Simulation summary

1. MnGa2Se4 in I-42m, tetragonal: r²SCAN, Reuss's bound at 300 K bulk modulus in the Reuss approximation at T = 300 K from the r2SCAN meta-GGA 39.6 GPa [measured: MnGa2Se4 (low-pressure tetragonal phase, I-4): bulk modulus 44 GPa (high-pressure X-ray diffraction)]
2. Rh6Zn5Ga in C2/m, monoclinic: DFT-r2SCAN net spin moment 0.00 μB per atom
3. Na3Cd2Cl7 in Cmc21: DFT-HSE06 computed smallest direct band-gap energy Eg,dir 4.56 eV
4. Sr3Sc4O9 in R3: r²SCAN+rVV10 net spin moment 0.00 μB per atom
5. MnSc2O4 in Fd-3m, cubic: DFT-r2SCAN mean free path above which phonons carry half of the heat at 300 K (Boltzmann transport, r²SCAN) 111.0 nm, Γ_4ph/Γ_total of heat-carrying phonons at 300 K (r2SCAN, BTE) 4.0 %
6. In3Te2 in P-3m1, trigonal: Meep, on r²SCAN wire grid polarizer contrast ratio at 248 nm 15.4 dB, 248 nm transmittance as a wire-grid polarizer 42 %
7. Co24Pt5 in I4/m, tetragonal: DFT-r2SCAN formation energy per atom -0.03 eV/atom
8. AgSbTe in C2/m, monoclinic: DFT-r2SCAN formation energy per atom -0.04 eV/atom